First-principles data

With PBEsol, we obtain for Ta3VO10 (Pm) (-0.75% biaxial strain in the (100) plane) a volume of 13.2 Å^3/atom.
With GLLB-SC, we obtain for rhombohedral Sb2SSeTe (R3m) (+1.5% isotropic strain within the (0001) plane) (remark: doubtful) a harmonic average of the effective mass of holes over crystal directions of 0.211 m₀.
With PBEsol, we obtain for a two-dimensional crystal of SnGeSSe (uniaxially strained by +1% along a shortest lattice vector) an a-axis length of 3.996 angstrom, a unit cell dimension b of 4.138 angstrom, a mean nearest-neighbour distance of 2.533 angstrom, a thickness d from the bottommost to the topmost atom of 8.106 angstrom, a shortest Ge–X distance (X in the first shell) of 2.389 angstrom and a d_max from Ge to its first coordination shell of 2.654 angstrom.
Calculations on a sheet of CdPSe3 (+2% biaxial strain in its plane) with PBEsol yield a VBM depth below vacuum of 5.67 eV.
With SevenNet-l3i5+D3(BJ) (machine-learned potential), we obtain for calcite-type strontium carbonate (R-3c) a volume of 14.5 Å^3/atom. Experiment gives SrCO3 (Pnma) a volume of 12.95 Å³/atom (diffraction).
Calculations on tetragonal Sr2SnHfO6 (P4/mmm) (P = 8 GPa) with PBEsol yield a volume of 13.0 Å^3/atom.
With PBEsol, we obtain for monoclinic Fe3NiSb4 (P2/m) (remark: doubtful) an E_f of -0.11 eV atom⁻¹.
Calculations on trigonal SnSi5 (P3m1) with PBE+rVV10L (remark: doubtful) yield a G_VRH of 43.76 GPa, a polycrystalline Young's modulus (Hill) of 110.1 GPa, an elastic stiffness coefficient c11 of 135.1 GPa, an elastic stiffness coefficient c12 of 49.14 GPa, an elastic stiffness coefficient c13 of 37.83 GPa and an elastic stiffness coefficient c33 of 163.9 GPa.
With r2SCAN, we obtain for cubic Hf3Sn (Fm-3m) a lowest ω_opt(Γ) (< 0 if imaginary) of 91.73 cm-1.
With MACE-MPA-0 (machine-learned potential), we obtain for zinc-blende HgSe (F-43m) (+2.4% biaxial strain in the (111) plane) (remark: without LO-TO splitting) a highest-frequency Γ mode without LO–TO splitting of 104 cm-1. Measurements on unstrained HgSe (F-43m) find a highest zone-centre phonon of 132 cm⁻¹ (far-infrared reflectivity).
Calculations on orthorhombic strontium hafnate (Imma) (+3% isotropic strain within the (001) plane) with PBE yield a calculated lowest direct bandgap of 3.982 eV. In the lab, SrHfO3 (Pnma) shows a band gap of 6.1 eV (film, spectroscopic ellipsometry).
Calculations on monoclinic Ge2SnN4 (Cc) with PET-OMat-S (machine-learned potential) (remark: without LO-TO splitting) yield a highest-frequency Γ mode without LO–TO splitting of 814 cm-1.
Calculations on NiBr2 (R-3m) with rev-vdW-DF2 yield a volume of 22.8 Å^3/atom. In experiments on NiBr2 (R-3m), the volume is 24.21 Å³/atom (diffraction).
With PBEsol, we obtain for orthorhombic Sc4GaN5 (Immm) (constrained to the Sc4InN5 lattice) a me* of 0.30 m₀.
With PET-MAD-S 1.6+D3(BJ) (machine-learned potential), we obtain for tetragonal Hf3ZrO8 (P-42m) (-3.6% isotropic strain within the (001) plane) a lowest ω_opt(Γ) (< 0 if imaginary) of 85.93 cm-1.
With PBE, we obtain for ferroelectric lithium tantalate (R3c) an E_f of -2.69 eV atom⁻¹. Experimentally, it has a formation enthalpy of -1416 kJ/mol (rhombohedral, powder, 298 K, oxide melt solution calorimetry with thermochemical cycle).